| Formula | Symmetry | System | Method | Remark | Result | experiment |
|---|---|---|---|---|---|---|
| Y2ScAlO6 | I4/m | at 4 GPa | GGA-PBEsol | - | volume per atom 11 Å^3/atom | - |
| trigonal Cd₂Zn₂S₃Se | #156 | +1.5% biaxial strain in the (0001) plane | GGA-PBEsol | - | computed bandgap 0.8 eV | - |
| monoclinic FePS₃ | #12 | +2.25% biaxial strain in the (001) plane | HSEsol | - | maximum atom-resolved spin moment 3.582 μ_B | unstrained FePS3 (monoclinic layered, C2/m): ordered moment 4.52 μB (single crystal, for Fe, 2 K, single-crystal neutron diffraction) |
| NaCl-type LiBr | - | - | r²SCAN | - | ν_VRH 0.238; polycrystalline P-wave velocity 3.699 km/s; shear sound speed (polycrystalline) 2.169 km/s; elastic Debye temperature θD 262.4 K | Poisson's ratio 0.255 (NaCl structure, polycrystal, 298 K, Voigt-Reuss-Hill average of single-crystal constants, from single-crystal elastic constants), longitudinal speed of sound 3.624 km/s (rock salt, 295 K, Hill average of single-crystal elastic constants, ultrasonic pulse), transverse speed of sound 2.072 km/s (NaCl structure, polycrystal, derived from elastic constants and density, VRH average), Debye temperature 249 K (NaCl structure, 298 K, from elastic constants, from room-temperature elastic constants) |
| trigonal LaAlPAs | #156 | - | GGA-PBEsol | - | lowest optical phonon frequency at Γ (imaginary shown as negative) 23.99 cm-1 | - |
| Mg2Cu5 | I4/mmm | +3% biaxial strain in the (001) plane, other dimensions held | optB88-vdW | - | computed bandgap 0.0 eV | - |
| trigonal Sn₂SSe₂Te | #156 | - | DFT-LDA | - | volume per atom 25 Å^3/atom | - |
| VTaSe4 | P-6m2 | - | PBE+D3(BJ) | - | E_f -0.7 eV atom⁻¹ | - |
| rhombohedral Bi₂S₃ | #166 | - | PBE+D3 | - | volume per atom 26 Å^3/atom | Bi2S3 (Pnma): volume 25.36 Å³/atom (diffraction) |
| trigonal Cd₄Zn₂SSe₅ | #156 | -1.5% biaxial strain in the (0001) plane | Stillinger-Weber (force field) | - | strain energy 4.701 meV/atom; mean in-plane stress σ∥ (positive = tensile) -2.003 GPa | - |
| Cd2STe | P3m1 | +0.5% uniaxial strain along [11-20] | AM05 | doubtful: so small a gap may close between the k-points | computed bandgap 0.0 eV | - |
| orthorhombic Mn₅FeSn₂ | #38 | at 15 GPa | AM05 | - | maximum atom-resolved spin moment 1.605 μ_B | - |
| face-centered cubic Ag | - | - | GGA-PBEsol | - | elastic Debye temperature θD 235.7 K | Debye temperature 216 K (290 K, from elastic constants) |
| monoclinic Co₃Ni₂Si₁₀ | #12 | +2.25% shear strain between [010] and [001] | PET-OMat-S (machine-learned potential) | - | strain energy 1.001 meV/atom; stress in shear 1.113 GPa | - |
| Mg | Im-3m | - | PBEsol+SOC | - | volume per atom 22 Å^3/atom | Mg (P63/mmc): volume 23.24 Å³/atom (diffraction) |
| trigonal TiReS₃Se | #156 | - | DFT-LDA | doubtful: it includes the strain energy of another functional's geometry | E_f -1.0 eV atom⁻¹ | - |
| orthorhombic TiMo | #65 | +1% uniaxial strain along [001] | DFT-LDA | - | lattice parameter along the a axis 3.096 angstrom; cell parameter along the b axis 4.579 angstrom; lattice constant c 4.245 angstrom; mass per unit volume 7.936 g/cm3; ⟨dNN⟩ 2.627 angstrom; d_min(Ti–first shell) 2.627 angstrom | - |
| tetragonal SrCaSn₂O₆ | #123 | - | GGA-PBE | - | average electron effective mass 0.19 m₀ | - |
| GeYSbSe₄ | - | two-dimensional structure | GGA-PBEsol | - | ionisation energy 5.8 eV | - |
| monoclinic InAlB₂Sb₄ | #8 | -3% biaxial strain in the (001) plane | PET-OMAD-S (machine-learned potential) | - | volume per atom 23 Å^3/atom | - |
| hexagonal LuPO₄ | #180 | - | GGA-PBEsol | - | volume per atom 14 Å^3/atom | LuPO4 (I41/amd): volume 11.45 Å³/atom (diffraction) |
| hexagonal WSnS₄ | #187 | - | DFT-LDA | - | volume per atom 19 Å^3/atom | - |
| La3Si2 | P4/mbm | at 1 GPa | RPBE | - | volume per atom 28 Å^3/atom | - |
| rhombohedral Pt₃NiTe₄ | #160 | - | r2SCAN+rVV10 | - | N(E) within ~0.2 eV of EF 0.463 states/eV per atom | - |